## Ti2CaO5 (space group Pmmn, orthorhombic)
MACE-MPA-0 (machine-learned potential) results
energy of formation: -3.3 eV/atom

## antifluorite Li2O (111) surface, 21.4 Å thick layer
GGA-PBEsol results
remark: doubtful: it includes the strain energy of another functional's geometry
surface energy: 0.6 J/m2

## Mg2PBr (11-20) surface (space group R3m, rhombohedral), 12.7 Å thick layer
SCAN results
ionization energy: 5.3 eV

## Ni4Pd (100) surface (space group C2/m, monoclinic), 3.6 Å thick layer
GGA-PBEsol results
surface energy: 2.3 J/m2

## CuNi3Pt2 (space group P2/m, monoclinic)
EAM (force field) results
volume: 12 Å³/atom

## L10 PtFe (110) surface (space group P4/mmm, tetragonal), 5.7 Å thick layer
WC results
net moment: 1.8 μB/atom

## SnSiGe2 (space group I-42d, tetragonal)
r²SCAN results
volume: 25 Å³/atom

## HfZr2S5Se (space group P3m1), Bi substituting for Se, 1 in 4
PBE+D3(BJ) results
substitution energy: 2.2 eV

## Cu3Ni2Co (space group Pmmm, orthorhombic)
GGA-PBE results
density of states within about 0.2 eV of the Fermi level: 0.798 states/eV per atom
spin polarisation near the Fermi level: -56.17 %
largest spin moment on one atom: 1.829 μB

## Sc2Au2SnGe (space group P-4m2), Mn substituting for Sc (site 2 of 2), 1 in 8
r²SCAN results
lattice constant a: 4.495 Å
lattice constant c: 6.322 Å
mean distance from the doped site to its 4 nearest neighbours: 2.694 Å
change in volume per atom: -0.360 %

## beta-InSe, nanosheet, number of layers: 1
HSE06+D3(BJ)-ATM results
calculated smallest direct gap: 2.538 eV
measured: bulk InSe (P63/mmc): band gap = 1.34 eV (single crystal, 17 K, optical absorption edge)

## Rh2NdSi2 (100) surface (space group I4/mmm, tetragonal), 8.1 Å thick layer
MACE-MPA-0 (machine-learned potential) results
surface energy: 1.5 J/m2

## Cs2FI (100) surface (space group P4/mbm, tetragonal), 17.4 Å thick layer
WC results
calculated smallest direct gap: 2.591 eV

## ZrSnS4 (space group P-3m1), Ti substituting for Zr, 1 in 4
MACE-MPA-0+D3(BJ) (machine-learned potential) results
substitution energy: 1.0 eV

## PbRb2Cl6 (space group Fm-3m, cubic), neutral Rb monovacancy, 36-atom supercell
WC results
calculated widest gap near the Fermi level: 0.601 eV
calculated gap between filled and empty levels: 0.000 eV

## Pb5S3Se2 (space group C2/m, monoclinic), neutral Pb monovacancy (site 3 of 3), pure-element reservoirs, 30-atom supercell
SevenNet-l3i5 (machine-learned potential) results
defect formation energy: 1.4 eV

## Ba4Ti2PtO10 (space group Cmce)
GGA-PBE results
calculated widest gap near the Fermi level: 2.057 eV
calculated gap between filled and empty levels: 2.057 eV

## CdSnAsP (space group I212121)
LDA results
energy of formation: -0.1 eV/atom

## cubic SbNa3 (space group Fm-3m), (110) surface, 10.7 Å film
r²SCAN results
mean distance to the nearest neighbour: 3.097 Å
distance between the film's outermost nuclei: 8.594 Å
shortest distance between two atoms: 3.048 Å

## In2Al3GaN6 (space group P3m1, trigonal), Zn substituting for Ga, 1 of 4 replaced
GGA-PBE results
lattice constant a: 3.278 Å
lattice constant c: 16.17 Å
mean distance from the doped site to its 4 nearest neighbours: 2.054 Å
change in volume per atom: -0.061 %

## L21-AlTiNi2, neutral antisite Al on the Ni sublattice, pure-element reservoirs, 32-atom supercell
GGA-PBEsol results
defect formation energy: 0.9 eV

## CuAgClBr (space group P3m1, trigonal)
PET-MAD-S 1.6+D3(BJ) (machine-learned potential) results
energy of formation: -0.5 eV/atom

## GaIn2Sb3 (010) surface (space group Imm2, orthorhombic), 13.5 Å thick layer
r²SCAN results
ionization energy: 4.6 eV

## In6PN5 (10-10) surface (space group P31m, trigonal), 16.4 Å thick layer
HSE06 results
calculated smallest direct gap: 1.010 eV

## wurtzite GaN, neutral interstitial H atom, 36-atom cell, Ga-rich growth conditions
GGA-PBEsol results
defect formation energy: 2.8 eV

## Sn2SSeTe2 (space group P3m1, trigonal), Bi substituting for Te (site 2 of 2), 25% Bi doping
PBE+D3(BJ) results
lattice constant a: 3.944 Å
lattice constant c: 12.37 Å
mean distance from the doped site to its 3 nearest neighbours: 2.925 Å
change in volume per atom: 1.740 %

## SnGe3 (11-20) surface (space group P3m1, trigonal), H-terminated 4.2 Å slab
GGA-PBEsol results
ionization energy: 5.3 eV

## TaNaKAsO6 (space group F-43m, cubic)
r²SCAN results
energy of mixing from Na2TaAsO6 and K2TaAsO6 in the R-3 structure: 10.95 meV/atom

## rock-salt HfC, Sc substituting for Hf, 1 of 16 replaced
GGA-PBE results
remark: doubtful: it includes the strain energy of another functional's geometry
substitution energy: 1.0 eV

## NbAgLi2S4 (space group P-42m, tetragonal)
PET-MAD-S 1.6+D3(BJ) (machine-learned potential) results
elastic Debye temperature: 208.2 K

## TiO2 (space group Fd-3m), F substituting for O, 25% F
GGA-PBE results
lattice constant a: 8.575 Å
mean distance from the doped site to its 2 nearest neighbours: 1.968 Å

## MgSnAs2 (space group R3m), (11-20) surface, 8.6 Å film
revPBE results
ionization energy: 5.0 eV